Relaxed structures from a DFT study of interstitial Co in As2Te3 (C2/m)

They can include metastable forms and reference structures, such as a clean host or a free molecule. Learned potentials proposed many of the starting structures, and made any amorphous part.

A periodic cell (20 As, 1 Co and 30 Te atoms, charge +2, net moment 1 μB), relaxed in DD-RSH-CAM:
51
Lattice="-0.8559 0 9.9521 7.3066 -10.0542 0.0239 7.3066 10.0542 0.0239" pbc="T T T"
Te 5.474 -6.023 0.334
Te 5.467 -2.02 0.343
Te 12.658 0.026 0.378
Te 5.337 1.998 0.362
Te 5.366 6.038 0.354
As 10.112 -3.999 1.275
As 2.966 -2.059 1.389
As 10.056 0.109 1.414
As 2.712 1.894 1.415
As 10.277 4.059 1.403
Te 7.51 -8.055 2.819
Te 7.571 -4.029 2.845
Te 7.502 0.011 2.78
Te 7.595 4.128 2.764
Te 7.588 7.905 2.763
Co 5.438 6.038 3.244
Te 3.843 -4.033 3.339
Te 11.017 -1.885 3.346
Te 3.742 3.888 3.334
Te 3.604 -0.005 3.403
Te 10.924 1.994 3.417
As 1.104 -0.031 4.237
As 8.603 -2.069 4.325
As 8.429 2.027 4.258
As 8.733 6.025 4.327
As 8.678 -5.898 4.406
As 5.339 -6.042 5.735
As 5.331 -2.002 5.738
As 12.509 0.008 5.715
As 5.181 2.005 5.689
As 5.074 6.021 5.715
Te 9.839 -4.029 6.453
Te 2.854 -2.008 6.569
Te 10.17 4.02 6.585
Te 10.057 0.027 6.677
Te 2.731 1.983 6.66
Te 6.18 4.049 7.132
Te 6.183 8.007 7.136
Te 6.265 -8.082 7.227
Te 6.318 -4.022 7.229
Te 6.256 0.036 7.226
As 3.623 -4.018 8.518
As 10.878 -1.848 8.639
As 3.637 -0.026 8.594
As 10.942 2.047 8.599
As 3.537 3.861 8.618
Te 8.323 -6.065 9.649
Te 8.34 -1.986 9.621
Te 1.065 -0.116 9.594
Te 8.379 2.113 9.604
Te 8.44 6.025 9.641

A periodic cell (20 As, 1 Co and 30 Te atoms, charge +2, net moment 3 μB), relaxed in DD-RSH-CAM with forces of up to 0.11 eV/Å left:
51
Lattice="-0.8559 0 9.9521 7.3066 -10.0542 0.0239 7.3066 10.0542 0.0239" pbc="T T T"
Te 5.486 -6.034 0.32
Te 5.481 -2.017 0.328
Te 5.377 6.03 0.332
Te 12.648 0.047 0.37
Te 5.323 1.97 0.35
As 10.102 -4.01 1.241
As 3 -2.071 1.369
As 10.072 0.152 1.413
As 2.728 1.859 1.413
As 10.312 4.076 1.384
Te 7.52 -8.031 2.844
Te 7.514 -0.003 2.807
Te 7.611 4.13 2.766
Te 7.606 7.919 2.769
Te 7.574 -4.022 2.855
Co 5.429 6.031 3.212
Te 3.884 -4.03 3.321
Te 11.041 -1.866 3.395
Te 3.613 -0.016 3.41
Te 10.933 2.012 3.425
Te 3.752 3.873 3.389
As 1.127 -0.019 4.245
As 8.611 -2.076 4.343
As 8.452 2.025 4.262
As 8.772 6.029 4.32
As 8.665 -5.897 4.415
As 5.317 -6.033 5.722
As 5.315 -2.01 5.728
As 12.478 0.001 5.709
As 5.155 2.007 5.683
As 5.037 6.025 5.808
Te 9.789 -4.027 6.512
Te 2.835 -2.032 6.56
Te 2.707 1.959 6.649
Te 10.145 4.034 6.581
Te 10.029 0.038 6.668
Te 6.245 -8.071 7.206
Te 6.319 -4.025 7.215
Te 6.237 0.024 7.211
Te 6.171 4.031 7.153
Te 6.177 8.021 7.156
As 3.635 -4.018 8.485
As 10.86 -1.814 8.625
As 3.632 -0.031 8.569
As 10.936 2.049 8.568
As 3.524 3.824 8.595
Te 8.341 -1.972 9.641
Te 1.074 -0.107 9.605
Te 8.386 2.111 9.614
Te 8.454 6.026 9.614
Te 8.326 -6.079 9.661

A periodic cell (20 As, 1 Co and 30 Te atoms, charge +1), relaxed in DD-RSH-CAM:
51
Lattice="-0.8559 0 9.9521 7.3066 -10.0542 0.0239 7.3066 10.0542 0.0239" pbc="T T T"
Te 5.414 1.97 0.342
Te 5.377 6.035 0.3
Te 5.416 -6.001 0.418
Te 5.419 -2.044 0.417
Te 12.719 0.044 0.371
As 10.16 -4.023 1.094
As 2.872 -2.068 1.38
As 2.889 1.867 1.449
As 10.17 4.074 1.4
As 10.194 0.132 1.486
Te 7.409 4.008 2.619
Te 7.42 8.059 2.616
Te 7.522 -8.065 2.692
Te 7.52 0.01 2.692
Te 7.265 -4.031 2.938
Te 3.629 -0.039 3.368
Te 10.923 2.053 3.397
Te 3.509 -4.023 3.469
Te 11.13 -1.803 3.482
Te 3.821 3.816 3.464
Co 9.828 -4.019 3.578
As 1.12 -0.043 4.14
As 8.293 6.032 4.146
As 8.416 2.046 4.162
As 8.543 -6.084 4.268
As 8.553 -1.975 4.275
As 5.255 6.035 5.693
As 5.42 -6.029 5.827
As 5.422 -2.016 5.824
As 12.536 0.018 5.789
As 5.224 2.004 5.763
Te 10.036 -4.016 6.39
Te 2.922 -2.023 6.557
Te 10.226 4.035 6.584
Te 10.079 0.072 6.711
Te 2.77 1.944 6.692
Te 6.203 4.028 7.23
Te 6.203 8.044 7.229
Te 6.293 -8.069 7.317
Te 6.392 -4.022 7.337
Te 6.295 0.024 7.31
As 3.592 -0.08 8.523
As 3.706 -4.025 8.608
As 10.923 -1.846 8.591
As 10.89 2.088 8.553
As 3.615 3.861 8.57
Te 8.36 -6.077 9.645
Te 1.076 -0.061 9.591
Te 8.376 2.068 9.615
Te 8.44 6.03 9.585
Te 8.361 -1.966 9.651

A periodic cell (20 As, 1 Co and 30 Te atoms, charge -1), relaxed in DD-RSH-CAM:
51
Lattice="-0.8559 0 9.9521 7.3066 -10.0542 0.0239 7.3066 10.0542 0.0239" pbc="T T T"
Te 5.445 -2.036 0.305
Te 12.762 -0.068 0.317
Te 5.586 -5.945 0.386
Te 5.391 1.99 0.396
Te 5.341 5.858 0.499
As 10.175 0.07 0.807
As 10.314 4.198 1.335
As 2.922 -1.96 1.353
As 2.779 2.02 1.415
As 9.932 -4.022 1.67
Te 7.014 -0.174 2.526
Te 7.528 3.931 2.488
Te 7.414 -8.203 2.608
Te 7.47 7.9 2.586
Te 7.401 -4.061 2.917
Co 9.516 0.144 3.057
Te 3.651 -4.126 3.358
Te 3.553 -0.073 3.427
Te 3.44 4.017 3.422
Te 10.861 -2.047 3.465
Te 11.15 1.959 3.728
As 8.157 1.753 3.994
As 1.037 -0.136 4.117
As 8.416 5.888 4.083
As 8.223 -6.157 4.191
As 8.838 -1.165 4.896
As 12.462 0.373 5.42
As 5.302 -5.883 5.662
As 5.408 -1.949 5.746
As 5.311 1.954 5.756
As 5.329 5.939 5.767
Te 2.909 -2.067 6.525
Te 2.827 1.966 6.552
Te 10.159 4.024 6.644
Te 10.145 -4.075 6.659
Te 10.293 -0.068 6.826
Te 6.298 -7.951 7.045
Te 6.273 3.927 7.249
Te 6.345 -3.972 7.252
Te 6.332 0.013 7.303
Te 6.33 7.83 7.265
As 3.628 -3.916 8.43
As 11.155 -2.267 8.575
As 3.676 0.057 8.619
As 11.115 2.336 8.569
As 3.552 3.978 8.617
Te 8.473 2.124 9.351
Te 8.406 -2.058 9.503
Te 8.312 -6.129 9.6
Te 1.101 -0.051 9.602
Te 8.434 5.997 9.595

A periodic cell (20 As, 1 Co and 30 Te atoms, charge -1, net moment 2 μB), relaxed in DD-RSH-CAM:
51
Lattice="-0.8559 0 9.9521 7.3066 -10.0542 0.0239 7.3066 10.0542 0.0239" pbc="T T T"
Te 12.886 -0.098 0.197
Te 5.561 -5.92 0.381
Te 5.418 -2.021 0.352
Te 5.379 2.025 0.408
Te 5.396 5.834 0.485
As 10.298 -0.012 0.707
As 2.893 -1.939 1.372
As 2.77 2.037 1.398
As 10.302 4.206 1.377
As 9.971 -4.04 1.636
Te 7.391 -8.169 2.532
Te 6.86 -0.063 2.527
Te 7.46 3.942 2.641
Te 7.418 7.915 2.603
Te 7.434 -4.017 2.892
Co 9.544 0.122 3.062
Te 3.631 -4.085 3.388
Te 3.494 -0.042 3.429
Te 3.435 3.986 3.399
Te 10.912 -2.17 3.601
Te 11.225 2.121 3.671
As 8.208 -6.157 4.148
As 0.955 -0.089 4.091
As 8.398 5.951 4.137
As 7.943 1.704 4.155
As 8.811 -1.322 5.029
As 12.427 0.424 5.304
As 5.346 -5.854 5.652
As 5.386 -1.958 5.763
As 5.342 1.943 5.786
As 5.374 5.89 5.766
Te 2.881 -2.042 6.541
Te 10.175 -4.097 6.641
Te 2.829 1.967 6.557
Te 10.182 4.051 6.621
Te 10.311 -0.108 6.791
Te 6.286 -7.956 7.01
Te 6.382 7.807 7.231
Te 6.338 -3.954 7.277
Te 6.371 -0.011 7.309
Te 6.3 3.904 7.294
As 3.585 -3.911 8.438
As 11.237 -2.325 8.533
As 11.111 2.359 8.533
As 3.551 3.963 8.578
As 3.685 0.074 8.651
Te 8.479 -2.108 9.415
Te 8.509 2.087 9.374
Te 8.311 -6.068 9.598
Te 1.105 -0.053 9.576
Te 8.394 5.971 9.616

A periodic cell (20 As, 1 Co and 30 Te atoms, charge -1, net moment 2 μB), relaxed in DD-RSH-CAM:
51
Lattice="-0.8559 0 9.9521 7.3066 -10.0542 0.0239 7.3066 10.0542 0.0239" pbc="T T T"
Te 5.471 -5.945 0.283
Te 12.646 -0.054 0.388
Te 5.41 -1.915 0.482
Te 5.316 2.08 0.45
Te 5.239 6.06 0.534
As 10.091 -0.04 1.347
As 2.72 2.021 1.295
As 10.256 4.192 1.303
As 2.849 -1.979 1.444
As 9.984 -4.053 1.697
Te 7.224 -8.043 2.309
Te 7.476 4.085 2.597
Te 7.342 7.968 2.581
Te 7.435 0.199 2.684
Te 7.26 -3.759 2.862
Te 11.009 2.067 3.253
Te 3.564 -3.922 3.38
Te 10.8 -1.979 3.439
Te 3.404 0.045 3.396
Te 3.436 3.938 3.403
As 0.861 0.207 3.965
As 8.531 2.162 4.117
As 8.354 6.072 4.125
As 8.302 -1.778 4.239
As 8.613 -7.17 4.511
Co 7.025 -5.261 5.088
As 5.097 -6.885 5.494
As 5.581 -1.756 5.844
As 5.321 5.999 5.832
As 12.73 -0.085 5.942
As 5.405 2.12 5.943
Te 3.052 -1.908 6.504
Te 10.113 -4.041 6.601
Te 10.206 0.001 6.597
Te 10.258 4.074 6.604
Te 2.926 2.051 6.743
Te 6.528 -3.761 7.26
Te 6.416 -8.201 7.443
Te 6.344 4.122 7.423
Te 6.305 7.927 7.377
Te 6.447 0.178 7.452
As 3.759 -3.95 8.335
As 10.786 -2.071 8.611
As 3.689 -0.021 8.69
As 10.952 1.982 8.651
As 3.549 4.098 8.679
Te 1.089 -0.023 9.477
Te 8.533 6.096 9.467
Te 8.301 -5.992 9.588
Te 8.416 2.095 9.602
Te 8.298 -1.954 9.65

A periodic cell (20 As, 1 Co and 30 Te atoms, charge +2, net moment 3 μB), relaxed in DD-RSH-CAM:
51
Lattice="-0.8559 0 9.9521 7.3066 -10.0542 0.0239 7.3066 10.0542 0.0239" pbc="T T T"
Te 5.448 -6.018 0.348
Te 5.455 -2.024 0.344
Te 5.33 1.962 0.34
Te 5.359 6.032 0.299
Te 12.629 0.053 0.371
As 10.076 -4.032 1.179
As 2.965 -2.084 1.358
As 10.062 0.166 1.423
As 2.767 1.838 1.388
As 10.264 4.09 1.387
Te 7.549 4.121 2.735
Te 7.553 7.945 2.73
Te 7.507 -8.029 2.819
Te 7.505 -0.016 2.836
Te 7.561 -4.023 2.853
Co 5.346 6.041 3.164
Te 3.798 -4.022 3.328
Te 11.053 -1.827 3.442
Te 3.589 -0.026 3.396
Te 10.891 2.042 3.421
Te 3.748 3.847 3.406
As 1.107 -0.021 4.23
As 8.411 2.03 4.262
As 8.673 6.034 4.282
As 8.614 -5.956 4.352
As 8.621 -2.11 4.375
As 12.447 0.007 5.695
As 5.148 2 5.666
As 5.352 -6.03 5.764
As 5.351 -2.023 5.756
As 5.024 6.035 5.789
Te 9.803 -4.018 6.529
Te 2.86 -2.031 6.549
Te 2.702 1.946 6.641
Te 10.167 4.043 6.575
Te 10.005 0.064 6.674
Te 6.152 4.022 7.131
Te 6.15 8.045 7.135
Te 6.237 -8.077 7.236
Te 6.239 0.027 7.228
Te 6.324 -4.023 7.279
As 3.622 -4.03 8.502
As 10.831 -1.814 8.604
As 3.62 -0.054 8.552
As 10.923 2.057 8.579
As 3.523 3.81 8.563
Te 8.32 -6.087 9.632
Te 8.321 -1.964 9.643
Te 1.062 -0.102 9.582
Te 8.366 2.11 9.611
Te 8.422 6.034 9.592

A periodic cell (20 As and 30 Te atoms), relaxed in HSE06 with forces of up to 0.10 eV/Å left:
50
Lattice="-0.8559 0 9.9521 7.3066 -10.0542 0.0239 7.3066 10.0542 0.0239" pbc="T T T"
Te 5.373 -6.024 0.332
Te 12.694 0.007 0.33
Te 5.399 6.03 0.342
Te 5.372 -2.012 0.354
Te 5.393 2.01 0.384
As 10.227 -4.085 1.405
As 2.875 -2.006 1.381
As 10.202 -0.041 1.396
As 2.883 1.982 1.377
As 10.206 4.021 1.457
Te 7.421 -8.034 2.612
Te 7.473 -3.995 2.689
Te 7.513 4.012 2.744
Te 7.449 8.029 2.663
Te 7.531 -0.014 2.756
Te 3.633 -3.976 3.378
Te 10.988 -2.038 3.387
Te 3.564 0.03 3.379
Te 10.996 2.027 3.398
Te 3.573 4.007 3.376
As 8.398 -6.047 4.122
As 1.077 0.016 4.095
As 8.528 -2.036 4.203
As 8.543 1.998 4.216
As 8.469 6.048 4.186
As 5.193 -6 5.747
As 12.502 0.008 5.743
As 5.331 -2 5.814
As 5.296 6.022 5.787
As 5.401 1.999 5.853
Te 10.14 -4.049 6.613
Te 2.857 -1.971 6.585
Te 10.066 -0.011 6.619
Te 2.91 2.014 6.565
Te 10.05 4.058 6.634
Te 6.219 -8.025 7.169
Te 6.259 -4.049 7.245
Te 6.256 8.072 7.202
Te 6.341 -0.024 7.336
Te 6.331 4.044 7.307
As 10.881 -2.041 8.543
As 3.555 -4.021 8.556
As 3.604 -0.013 8.557
As 10.883 2.009 8.595
As 3.608 3.972 8.552
Te 8.417 -6.041 9.597
Te 8.406 -2.025 9.634
Te 1.1 0 9.567
Te 8.376 6.04 9.646
Te 8.397 2.018 9.68

A periodic cell (20 As and 30 Te atoms), relaxed in DD-RSH-CAM:
50
Lattice="-0.8559 0 9.9521 7.3066 -10.0542 0.0239 7.3066 10.0542 0.0239" pbc="T T T"
Te 5.377 6.034 0.336
Te 5.39 -6.014 0.43
Te 5.393 -2.02 0.438
Te 12.701 0.021 0.395
Te 5.38 1.992 0.377
As 10.189 -4.018 1.445
As 2.851 -2.037 1.399
As 2.868 1.959 1.42
As 10.153 4.057 1.419
As 10.191 0.06 1.455
Te 7.36 4.009 2.548
Te 7.355 8.057 2.537
Te 7.434 -8.016 2.675
Te 7.457 -0.025 2.716
Te 7.501 -4.013 2.782
Te 3.456 -4.015 3.432
Te 10.98 -1.985 3.407
Te 3.51 -0.046 3.41
Te 10.846 2.062 3.434
Te 3.641 3.988 3.394
As 1.002 -0.033 4.098
As 8.339 2.053 4.144
As 8.244 6.037 4.072
As 8.472 -6.05 4.227
As 8.51 -2.003 4.25
As 5.211 6.037 5.744
As 12.627 0.015 5.832
As 5.331 2.006 5.812
As 5.517 -6.02 5.913
As 5.518 -2.02 5.914
Te 10.057 -4.021 6.633
Te 3.003 -2.033 6.564
Te 10.145 0.047 6.635
Te 2.848 1.963 6.607
Te 10.309 4.054 6.587
Te 6.263 4.054 7.248
Te 6.252 8.018 7.243
Te 6.379 -8.091 7.379
Te 6.376 0.048 7.382
Te 6.443 -4.02 7.475
As 3.651 -4.01 8.576
As 10.859 -1.983 8.581
As 3.614 -0.03 8.566
As 10.937 2.058 8.605
As 3.573 3.992 8.579
Te 1.089 -0.026 9.577
Te 8.404 2.038 9.61
Te 8.408 6.032 9.558
Te 8.37 -6.053 9.673
Te 8.365 -1.992 9.677
